{"compound": "Y2Ga3", "space_group": "Cmcm", "method": "PET-OMat-S (machine-learned potential)", "G_VRH [GPa]": 44.33, "VRH-averaged elastic modulus E [GPa]": 109.0, "Poisson's ratio (Voigt–Reuss–Hill average)": 0.230, "polycrystalline longitudinal sound velocity [km/s]": 4.699, "speed of sound (shear waves, polycrystal) [km/s]": 2.784, "ΘD (elastic) [K]": 325.3}
{"compound": "CuHgTlTe3", "space_group": "No. 8", "system": "at the lattice parameters of CuHgInTe3", "method": "MACE-MPA-0 (machine-learned potential)", "G_VRH [GPa]": 11.94, "VRH-averaged elastic modulus E [GPa]": 32.59, "Poisson's ratio (Voigt–Reuss–Hill average)": 0.364, "polycrystalline longitudinal sound velocity [km/s]": 2.808, "speed of sound (shear waves, polycrystal) [km/s]": 1.297, "ΘD (elastic) [K]": 135.3}
{"compound": "Na2AlScTe4", "space_group": "No. 10", "method": "PET-OMat-S (machine-learned potential)", "G_VRH [GPa]": 19.06, "VRH-averaged elastic modulus E [GPa]": 47.97, "Poisson's ratio (Voigt–Reuss–Hill average)": 0.259, "polycrystalline longitudinal sound velocity [km/s]": 3.591, "speed of sound (shear waves, polycrystal) [km/s]": 2.049, "ΘD (elastic) [K]": 221.4}
{"compound": "Sr4ZnCdSi4O2S12", "space_group": "No. 81", "method": "DFT (r2SCAN)", "G_VRH [GPa]": 18.26, "VRH-averaged elastic modulus E [GPa]": 48.42, "elastic modulus C11 [GPa]": 84.03, "elastic modulus C12 [GPa]": 35.40, "elastic modulus C13 [GPa]": 25.10}
{"compound": "VPd3", "space_group": "Pm-3m", "method": "MEAM (force field)", "G_VRH [GPa]": 64.38, "VRH-averaged elastic modulus E [GPa]": 176.1, "elastic modulus C11 [GPa]": 271.2, "elastic modulus C12 [GPa]": 196.4, "elastic modulus C44 [GPa]": 92.62, "Poisson's ratio (Voigt–Reuss–Hill average)": 0.367, "measured": "VPd3 (I4/mmm): shear modulus = 75.5 GPa (ultrasonic sound velocities at 10 MHz)"}
{"compound": "HgZn4SeTe4", "space_group": "No. 8", "method": "MACE-MPA-0 (machine-learned potential)", "G_VRH [GPa]": 19.36, "VRH-averaged elastic modulus E [GPa]": 50.61, "Poisson's ratio (Voigt–Reuss–Hill average)": 0.307, "polycrystalline longitudinal sound velocity [km/s]": 3.445, "speed of sound (shear waves, polycrystal) [km/s]": 1.818, "ΘD (elastic) [K]": 195.2}
{"compound": "FeZnSn2O6", "space_group": "R3", "method": "PET-OMat-S (machine-learned potential)", "G_VRH [GPa]": 40.07, "VRH-averaged elastic modulus E [GPa]": 109.7, "elastic modulus C11 [GPa]": 255.6, "elastic modulus C12 [GPa]": 129.9, "elastic modulus C13 [GPa]": 85.53, "elastic modulus C33 [GPa]": 178.9}
{"compound": "Mg3Cu3Sb4", "space_group": "P-43m", "method": "PET-OMat-S (machine-learned potential)", "G_VRH [GPa]": 7.54, "VRH-averaged elastic modulus E [GPa]": 21.56, "elastic modulus C11 [GPa]": 62.40, "elastic modulus C12 [GPa]": 45.00, "elastic modulus C44 [GPa]": 6.86, "Poisson's ratio (Voigt–Reuss–Hill average)": 0.429}
{"compound": "LaAuAl", "space_group": "P-6m2", "method": "SevenNet-0 (machine-learned potential)", "G_VRH [GPa]": 16.20, "VRH-averaged elastic modulus E [GPa]": 44.63, "elastic modulus C11 [GPa]": 100.9, "elastic modulus C12 [GPa]": 66.58, "elastic modulus C13 [GPa]": 52.77, "elastic modulus C33 [GPa]": 54.46}
{"compound": "Fe5Co3Ni6", "space_group": "No. 8", "method": "PET-OMat-S (machine-learned potential)", "G_VRH [GPa]": 60.26, "VRH-averaged elastic modulus E [GPa]": 159.0, "Poisson's ratio (Voigt–Reuss–Hill average)": 0.319, "polycrystalline longitudinal sound velocity [km/s]": 5.131, "speed of sound (shear waves, polycrystal) [km/s]": 2.644, "ΘD (elastic) [K]": 394.9}
{"compound": "CaSb4", "space_group": "P21/c", "method": "PET-MAD-S 1.6 (machine-learned potential)", "G_VRH [GPa]": 12.15, "VRH-averaged elastic modulus E [GPa]": 32.15, "Poisson's ratio (Voigt–Reuss–Hill average)": 0.323, "polycrystalline longitudinal sound velocity [km/s]": 3.092, "speed of sound (shear waves, polycrystal) [km/s]": 1.582, "ΘD (elastic) [K]": 159.7}
{"compound": "CuAlSe2", "space_group": "No. 84", "method": "PET-OMat-S (machine-learned potential)", "G_VRH [GPa]": 5.71, "VRH-averaged elastic modulus E [GPa]": 14.70, "elastic modulus C11 [GPa]": 18.71, "elastic modulus C12 [GPa]": 6.94, "elastic modulus C13 [GPa]": 2.77, "elastic modulus C33 [GPa]": 46.10}
{"compound": "InGa3Al3As7", "space_group": "No. 160", "system": "at the lattice parameters of InGa3Al3P7", "method": "DFT (r2SCAN)", "G_VRH [GPa]": 43.80, "VRH-averaged elastic modulus E [GPa]": 116.2, "elastic modulus C11 [GPa]": 179.8, "elastic modulus C12 [GPa]": 81.55, "elastic modulus C13 [GPa]": 72.31}
{"compound": "CePt2Zn3", "space_group": "No. 191", "method": "MACE-MPA-0 (machine-learned potential)", "G_VRH [GPa]": 44.65, "VRH-averaged elastic modulus E [GPa]": 118.0, "elastic modulus C11 [GPa]": 159.2, "elastic modulus C12 [GPa]": 70.99, "elastic modulus C13 [GPa]": 86.30, "elastic modulus C33 [GPa]": 197.3}
{"compound": "InHfTi2N4", "space_group": "No. 10", "method": "PET-OMat-S (machine-learned potential)", "G_VRH [GPa]": 115.6, "VRH-averaged elastic modulus E [GPa]": 294.6, "Poisson's ratio (Voigt–Reuss–Hill average)": 0.274, "polycrystalline longitudinal sound velocity [km/s]": 6.659, "speed of sound (shear waves, polycrystal) [km/s]": 3.714, "ΘD (elastic) [K]": 553.2}
{"compound": "La2Rh2PdGe3", "space_group": "Amm2", "method": "PET-MAD-S 1.6 (machine-learned potential)", "G_VRH [GPa]": 45.63, "VRH-averaged elastic modulus E [GPa]": 118.9, "Poisson's ratio (Voigt–Reuss–Hill average)": 0.303, "polycrystalline longitudinal sound velocity [km/s]": 4.386, "speed of sound (shear waves, polycrystal) [km/s]": 2.333, "ΘD (elastic) [K]": 285.9}
{"compound": "Ni2CuAl3", "space_group": "No. 156", "method": "EAM (force field)", "remark": "doubtful: it relaxed to a cell whose proportions differ from the given one's by over 8%", "G_VRH [GPa]": 29.25, "VRH-averaged elastic modulus E [GPa]": 77.75, "elastic modulus C11 [GPa]": 116.5, "elastic modulus C12 [GPa]": 53.23, "elastic modulus C13 [GPa]": 50.35, "elastic modulus C33 [GPa]": 142.8}
{"compound": "VN", "space_group": "No. 109", "method": "GAM", "G_VRH [GPa]": 261.4, "VRH-averaged elastic modulus E [GPa]": 612.4, "elastic modulus C11 [GPa]": 729.2, "elastic modulus C12 [GPa]": 118.7, "elastic modulus C13 [GPa]": 123.1, "elastic modulus C33 [GPa]": 614.4, "measured": "VN (NaCl type, Fm-3m): shear modulus = 142 GPa, Young's modulus = 357 GPa"}
{"compound": "B3AlP3As", "space_group": "No. 25", "method": "PET-MAD-S 1.6 (machine-learned potential)", "G_VRH [GPa]": 96.73, "VRH-averaged elastic modulus E [GPa]": 232.9, "Poisson's ratio (Voigt–Reuss–Hill average)": 0.204, "Vickers hardness (empirical model) [GPa]": 14.61, "polycrystalline longitudinal sound velocity [km/s]": 8.789, "speed of sound (shear waves, polycrystal) [km/s]": 5.362}
{"compound": "SnSi3", "space_group": "No. 115", "method": "GFN1-xTB (tight binding)", "G_VRH [GPa]": 32.87, "VRH-averaged elastic modulus E [GPa]": 86.75, "elastic modulus C11 [GPa]": 127.9, "elastic modulus C12 [GPa]": 45.14, "elastic modulus C13 [GPa]": 64.81, "elastic modulus C33 [GPa]": 116.8}
{"compound": "TiBi2", "space_group": "No. 62", "method": "PET-OMat-S (machine-learned potential)", "G_VRH [GPa]": 32.76, "VRH-averaged elastic modulus E [GPa]": 84.21, "Poisson's ratio (Voigt–Reuss–Hill average)": 0.285, "polycrystalline longitudinal sound velocity [km/s]": 3.275, "speed of sound (shear waves, polycrystal) [km/s]": 1.796, "ΘD (elastic) [K]": 202.8}
{"compound": "CdHgZnTe3", "space_group": "No. 156", "method": "DFT-PBEsol", "G_VRH [GPa]": 16.07, "VRH-averaged elastic modulus E [GPa]": 42.96, "elastic modulus C11 [GPa]": 67.49, "elastic modulus C12 [GPa]": 32.22, "elastic modulus C13 [GPa]": 29.28, "elastic modulus C33 [GPa]": 77.07}
{"compound": "Al2GaP2As", "space_group": "No. 107", "method": "MACE-MPA-0 (machine-learned potential)", "G_VRH [GPa]": 45.92, "VRH-averaged elastic modulus E [GPa]": 118.6, "elastic modulus C11 [GPa]": 158.4, "elastic modulus C12 [GPa]": 80.24, "elastic modulus C13 [GPa]": 53.10, "elastic modulus C33 [GPa]": 164.7}
{"compound": "Sn3Si3N8", "space_group": "R3", "method": "PET-OMat-S (machine-learned potential)", "G_VRH [GPa]": 80.55, "VRH-averaged elastic modulus E [GPa]": 208.9, "elastic modulus C11 [GPa]": 270.5, "elastic modulus C12 [GPa]": 94.45, "elastic modulus C13 [GPa]": 113.1, "elastic modulus C33 [GPa]": 382.9}